When Ge7Si in Pmm2 is calculated with GFN1-xTB (tight binding) (remark: without LO-TO splitting), the ω_max(Γ) is 310 cm^-1.
We ran LDA on BiGa2P in R3m (uniaxially strained by -3% along [0001], zero transverse strain) and found that its density of states within about 0.2 eV of the Fermi energy is 0.104 states/eV per atom, its strain energy E_s is 8.515 meV atom⁻¹ and its uniaxial normal stress (compression negative) is -3.856 GPa.
When Bi4Te2Se in R-3m (+1.6% uniaxial strain along [1-100]) is calculated with r²SCAN+D3(BJ)-ATM (remark: doubtful: the gap is so narrow that the bands may be crossed or inverted), the computed direct band gap is 0.115 eV.
When Al2Ni in P-3m1 (biaxially strained by +0.5% in the (0001) plane) is calculated with PBEsol, the lowest Γ-point phonon frequency excluding acoustic modes (imaginary reported as negative) is 170.6 cm^-1.
When cotunnite-type SrH2 in Pnma (-1.2% biaxial strain in the (001) plane) is calculated with TPSS, the hole effective mass m_h* harmonically averaged over directions is 3.489 m_e.
We ran PBE on Al3Mn3Rh2 in P-6m2 and found that its magnetization M is 1.3 μB per atom.
We ran rev-vdW-DF2 on Mo2Se3Te5Zr2 in P3m1 and found that its E_form is -0.6 eV per atom.
When Hf2N4WZr in P-3m1 is calculated with PET-OMat-S (machine-learned potential), the E_form is -1.1 eV per atom.
When Ge5SiN8 in Pm is calculated with r²SCAN0, the computed direct band gap is 4.820 eV.
When Al2As3Ga4P3 in P3m1 (uniaxial strain ε = +0.5% along [11-20]) is calculated with r2SCAN, the average lateral strain is -0.110 %.
When Ge2Pd6Si in P-6 (biaxially strained by +1.5% in the (0001) plane) is calculated with r2SCAN, the density of states within about 0.2 eV of the Fermi energy is 0.207 states/eV per atom.
We ran PBE on NiPt in P2 and found that its shortest Pt nearest-neighbor distance is 2.608 angstrom.
We ran vdW-DF-cx on BrCl2Cs3 in Immm (uniaxial strain ε = -2.4% along [100]) and found that its computed direct band gap is 4.748 eV.
We ran PET-OMat-S (machine-learned potential) on Sc4In2AlN7 in R3m (+0.75% uniaxial strain along [0001]) and found that its strain energy E_s is 0.687 meV atom⁻¹ and its uniaxial normal stress (compression negative) is 2.573 GPa.
We ran LAK on TaSi3C2Ge2 in Pm and found that its density of states within about 0.2 eV of the Fermi energy is 0.272 states/eV per atom.
We ran PBE on zinc gallium selenide in I-4 (at the lattice parameters of ZnIn2Se4) and found that its c33 is 44.89 GPa, its c44 is 23.62 GPa, its Hill-averaged Poisson ratio is 0.154, its speed of sound (longitudinal, polycrystalline) is 3.279 km s⁻¹, its transverse elastic wave velocity in the polycrystal is 2.096 km s⁻¹ and its Debye temperature derived from elastic moduli is 224.8 K.
We ran LDA on Ga2SeTe2 in R-3m and found that its volume per atom is 24 Å³ per atom.
When GaAlNSb in P3m1 is calculated with PBE, the E_form is -0.1 eV per atom.
We ran PBEsol on CdLi2P2Zn in R3m (biaxially strained by +1% in the (0001) plane) and found that its computed band gap E_g is 0.9 eV.
When rhombohedral bismuth selenide is calculated with PET-OMat-S+D3(BJ) (machine-learned potential), the bulk modulus B is 39 GPa. Experiment gives it a bulk modulus of 32.9 GPa (powder, equation-of-state fit).
We ran PBEsol on FeMo2 in P-3m1 (P-3m1 atomic arrangement with 42% mixed pairs) and found that its E_form is 0.1 eV per atom.
When rock-salt LuBi in Fm-3m (+1.6% uniaxial strain along [111], other dimensions held) is calculated with MACE-MPA-0 (machine-learned potential), the strain energy E_s is 1.881 meV atom⁻¹ and the uniaxial normal stress (compression negative) is 1.249 GPa.
We ran PBE on Al8Co3Tb2Tm in Immm and found that its a is 4.196 angstrom, its cell parameter along the b axis is 9.666 angstrom and its lattice constant c is 12.19 angstrom.
We ran PBEsol on Sn2CSiO8 in Cmmm and found that its E_form is -1.4 eV per atom.